{"compound": "Y2AuSn", "space_group": "Amm2", "method": "r2SCAN meta-GGA", "volume per atom [Å³ per atom]": 26.1}
{"compound": "Fe3O2(BO3)", "space_group": "Pbam", "method": "r²SCAN+U", "volume per atom [Å³ per atom]": 10.0, "experiment": "volume = 10.14 Å³/atom (diffraction)"}
{"compound": "rock salt NaCl", "space_group": "Fm-3m", "method": "r²SCAN+rVV10", "volume per atom [Å³ per atom]": 21.6, "experiment": "volume = 22.19 Å³/atom (diffraction)"}
{"compound": "HfSe5", "space_group": "Cmcm", "method": "vdW-DF3-opt2", "volume per atom [Å³ per atom]": 25.7}
{"compound": "CrIrO4", "space_group": "Cmmm", "method": "r2SCAN meta-GGA", "volume per atom [Å³ per atom]": 10.1}
{"compound": "GaSiO3", "space_group": "P1", "method": "r2SCAN meta-GGA", "volume per atom [Å³ per atom]": 14.9}
{"compound": "NaNi3O5", "space_group": "Pnma", "method": "r2SCAN meta-GGA", "volume per atom [Å³ per atom]": 9.9}
{"compound": "Mn3Al", "space_group": "Immm", "system": "ISPIN = 1", "method": "r2SCAN meta-GGA", "volume per atom [Å³ per atom]": 11.1}
{"compound": "FeAlO3", "space_group": "R3c", "method": "r2SCAN meta-GGA", "volume per atom [Å³ per atom]": 9.2, "experiment": "FeAlO3 (Pna21): volume = 9.85 Å³/atom (298 K, diffraction)"}
{"compound": "diamond (C)", "method": "r²SCAN+rVV10", "volume per atom [Å³ per atom]": 5.6, "experiment": "volume = 5.67 Å³/atom (303 K, diffraction)"}
{"compound": "Mg3PN", "space_group": "Pm-3m", "method": "r²SCAN+rVV10", "volume per atom [Å³ per atom]": 14.2}
{"compound": "GaAl2P3", "space_group": "Cc", "method": "r2SCAN meta-GGA", "volume per atom [Å³ per atom]": 20.5}
{"compound": "Hg2ZnTe3", "space_group": "Cc", "method": "r²SCAN+rVV10", "volume per atom [Å³ per atom]": 32.3}
{"compound": "TiSi2-type TiGe2", "method": "GGA-PBEsol", "volume per atom [Å³ per atom]": 15.5, "experiment": "volume = 15.97 Å³/atom (diffraction)"}
{"compound": "211 MAX phase V2AlC", "method": "r2SCAN meta-GGA", "volume per atom [Å³ per atom]": 11.8}
{"compound": "Sc3Au4Zn2", "space_group": "I4/mmm", "method": "r2SCAN meta-GGA", "volume per atom [Å³ per atom]": 17.9}
{"compound": "Ni4Ga3Al", "space_group": "Cm", "system": "ISPIN = 1", "method": "r2SCAN meta-GGA", "volume per atom [Å³ per atom]": 13.2}
{"compound": "elpasolite Cs2LiYCl6", "method": "r²SCAN+rVV10", "volume per atom [Å³ per atom]": 28.0, "experiment": "volume = 28.82 Å³/atom (diffraction)"}
{"compound": "Ti6GaSb", "space_group": "Pm-3", "method": "r2SCAN meta-GGA", "volume per atom [Å³ per atom]": 17.0}
{"compound": "C3N3Cl3", "space_group": "C2/c", "method": "r²SCAN+D4", "volume per atom [Å³ per atom]": 17.1, "experiment": "C3N3Cl3 (Pmmn): volume = 21.63 Å³/atom (diffraction)"}
{"compound": "NiSn", "space_group": "P6_3/mmc", "method": "r2SCAN meta-GGA", "volume per atom [Å³ per atom]": 17.0, "experiment": "volume = 18.18 Å³/atom (diffraction)"}
{"compound": "β-SrCN2", "space_group": "R-3m", "method": "r2SCAN meta-GGA", "volume per atom [Å³ per atom]": 17.2, "experiment": "volume = 17.12 Å³/atom (293 K, diffraction)"}
{"compound": "CsSb5Te8", "space_group": "C2/m", "method": "r²SCAN+rVV10", "volume per atom [Å³ per atom]": 36.0}
{"compound": "Ca2Cu2Si", "space_group": "Immm", "method": "r2SCAN meta-GGA", "volume per atom [Å³ per atom]": 19.6}
{"compound": "Ca3Sn2O7", "space_group": "Cmc21", "method": "r²SCANh", "volume per atom [Å³ per atom]": 12.9}
{"compound": "Bi6WO12", "space_group": "R-3", "method": "r2SCAN meta-GGA", "volume per atom [Å³ per atom]": 15.5}
{"compound": "La4Zn2O", "space_group": "Pbam", "method": "r2SCAN meta-GGA", "volume per atom [Å³ per atom]": 27.6}
{"compound": "Fe2Co3Ge", "space_group": "P-3m1", "method": "r2SCAN meta-GGA", "volume per atom [Å³ per atom]": 11.6}
{"compound": "LiSnCl3", "space_group": "R3c", "method": "r2SCAN meta-GGA", "volume per atom [Å³ per atom]": 25.6}
{"compound": "Zr2ZnAs", "space_group": "P21/m", "method": "r2SCAN meta-GGA", "volume per atom [Å³ per atom]": 18.6}
{"compound": "Sn4TeS3", "space_group": "Pm", "method": "r²SCAN+rVV10", "volume per atom [Å³ per atom]": 26.8}
{"compound": "KCuNb3O9", "space_group": "Pnc2", "method": "r²SCAN+U", "volume per atom [Å³ per atom]": 12.3}